Calculated properties

r2SCAN+rVV10 gives tetragonal SnGa$_2$ZnAs$_4$ [I-4] (temperature: 300) a κ$_L$ along c at 300 K (r2SCAN-BTE) of 21.21 W m⁻¹ K⁻¹. r²SCAN gives cubic Be$_3$Tc [Pm-3m] a net magnetic moment μ of 0.11 Bohr magnetons per atom. r2SCAN+rVV10 gives hexagonal HfMg$_2$N$_2$ [P6$_3$mc] a net magnetic moment μ of 0.00 Bohr magnetons per atom. AMSET (on r2SCAN's bands) predicts that tetragonal Cd$_2$CN$_2$S [P-4m2] (wavelength: 248, thickness: 2000, diameter: 50, bias: 3, gap: HSE06, bands: semilocal) has an electron mobility (μ$_e$) in the PD of 29.0 cm2/V·s and a μ$_p$ in the photodiode of 11.4 cm2/V·s. HSE06 predicts that tetragonal Ag2BeSiS4 [I-42m] has a formation energy of -0.60 eV atom⁻¹. r2SCAN+rVV10 predicts that a (110) slab of tetragonal InAc$_5$Te$_4$ [I4/m] has a specific surface energy of 0.70 J m⁻². isotropic Eliashberg theory in r2SCAN predicts that orthorhombic ZnNi$_3$Y$_4$ [Pmm2] has a r2SCAN-based isotropic Migdal–Eliashberg critical temperature corrected for spin-orbit interaction where applicable of 0.4 K. r²SCAN gives Ti2B2C [Cmcm] a shear modulus of elasticity of 233 GPa and an elastic modulus (E) of 540 GPa. r²SCAN gives tetragonal Sr$_3$SiO$_5$ [P4/ncc] a net magnetic moment μ of 0.00 Bohr magnetons per atom. r²SCAN gives tetragonal SiB$_4$O$_8$ [I-42m] a ρ of 1.77 g/cm3, an energy relative to the most stable decomposition products of 54 meV/atom and a cohesive energy per atom of 6.61 eV atom⁻¹. HSE06 predicts that cubic AlLaSrGeO$_6$ [F-43m] has an atomic volume of 10.9 Å³ per atom. r²SCAN gives orthorhombic YGe$_3$ [Cmcm] an atomic volume of 20.7 Å³ per atom. r²SCAN gives pseudobrookite-type Ti$_2$MgO$_5$ (temperature: 300, carriers: holes, doping: 19) a calculated E$_{CBM}$ − E$_{VBM}$ of the bands used of 3.26 eV. r²SCAN predicts that hexagonal Zn$_4$CuY [P-6m2] has a minimum over directions of the r2SCAN phonon-limited resistivity ρ at 300 K of 12.51 μΩ-cm, a resistivity ratio of the least conductive to the most conductive direction at the r2SCAN level of 1.47, a phonon-limited resistivity at 77 K from the Ziman formula (r2SCAN) of 2.87 μΩ-cm, a phonon-limited (1/ρ)(dρ/dT) at T = 300 K from r2SCAN of 0.353 % per K, a r2SCAN Drude scattering time τ at 300 K of 10.6 fs and a ħω_p (r²SCAN) of 5.38 eV. HSE06 predicts that triclinic NF$_3$ [P-1] has a calculated direct gap E$_g$^dir of 8.88 eV. r2SCAN+rVV10 gives AlTa4S8 [F-43m] a net magnetic moment μ of 0.00 Bohr magnetons per atom. r2SCANh predicts that monoclinic TiLiOF$_3$ [P2$_1$] (remark: without LO-TO splitting) has a highest phonon wavenumber at q = 0 (without LO–TO splitting) of 869 cm-1. r2SCAN+rVV10 predicts that monoclinic Ag$_3$Rb$_{11}$O$_5$ [C2/m] has an incompressibility of 27 GPa. r²SCAN gives cubic MoMgO$_4$ [F-43m] an atomic volume of 25.9 Å³ per atom. Measurements on MoMgO4 (C2/m) find a volume of 13.23 Å³/atom (293 K, diffraction). r²SCAN predicts that trigonal Al$_8$Fe$_3$CoN$_{12}$ [P3m1] (wavelength: 555, thickness: 200) has a CIE b* of 4, a C* (CIE L*C*h) of 5, an α$_{sol}$ (flat surface) of 72 % and a T$_{vis}$ (daylight, 200 nm thick film) of 0.00 %. r2SCAN+rVV10 gives a (001) slab of tetragonal ordered In$_{0.5}$Ga$_{0.5}$N [I-42d] (remark: may be polar) a specific surface energy of 2.50 J m⁻². r2SCAN with the coupling to phonons predicts that HfTa2Nb5 [R-3m] has a linear specific heat coefficient at the r2SCAN level of 52.72 mJ/(mol K²). r²SCAN predicts that orthorhombic SbAs [Pnma] has an incompressibility of 23 GPa. r2SCAN+rVV10 predicts that a (100) slab of orthorhombic Zn$_{11}$(CN$_2$)$_{10}$(OH)F [Imm2] has a specific surface energy of 0.59 J m⁻². r2SCAN+rVV10 predicts that trigonal Mo$_2$ZrO$_8$ [P-3m1] has a formation energy of -2.53 eV atom⁻¹. r²SCAN gives CaSnO3 [Pnma] a κ$_L$ along the highest-κ direction at 300 K (r2SCAN, BTE) of 7.02 W m⁻¹ K⁻¹. r2SCAN+rVV10 gives monoclinic ordered CuMgHg$_{1.5}$Cd$_{0.5}$GaTe$_5$ [C2] a shear modulus of elasticity of 17 GPa and an elastic modulus (E) of 46 GPa. r²SCAN gives a (210) slab of monoclinic NiFeB$_2$ [P2$_1$/m] a work function Φ of 5.19 eV. full matrix elements in PBEsol, on HSE06's bands predicts that cubic PtZrSi [F-43m] (carriers: holes) has a hole mobility calculated with full matrix elements of 130 cm2/V·s. r²SCAN gives trigonal ordered Ge$_{0.75}$Si$_{0.25}$O$_2$ [P3$_2$] a phononic thermal conductivity κ$_{ph}$ parallel to the crystallographic a axis at 300 K from the BTE at the r2SCAN level of 3.37 W m⁻¹ K⁻¹, a lattice contribution to the thermal conductivity along b at 300 K (Boltzmann transport, r2SCAN meta-GGA) of 3.37 W m⁻¹ K⁻¹, a κ$_L$ along c at 300 K (r2SCAN-BTE) of 7.67 W m⁻¹ K⁻¹, a phonon mean free path at which the normalized cumulative κ$_L$ reaches 0.5 (BTE with r2SCAN, T = 300 K) of 65.3 nm, a lattice contribution to the thermal conductivity at 300 K (directional average, single isotope per element, r2SCAN + BTE) of 4.84 W m⁻¹ K⁻¹ and a four-phonon (4ph) share of scattering among the phonons responsible for heat transport at 300 K from the Peierls–Boltzmann equation in r2SCAN of 22.8 %. strained cells' levels (r2SCAN, without spin-orbit coupling) predicts that KTlIn2Te4 [I422] (temperature: 600, bands: hse06, carriers: electrons, doping: 19) has a conduction-band deformation potential of 1.4 eV. r²SCAN predicts that Pt7I8Br6 [Cmce] has a shear modulus of elasticity of 3 GPa and an elastic modulus (E) of 8 GPa.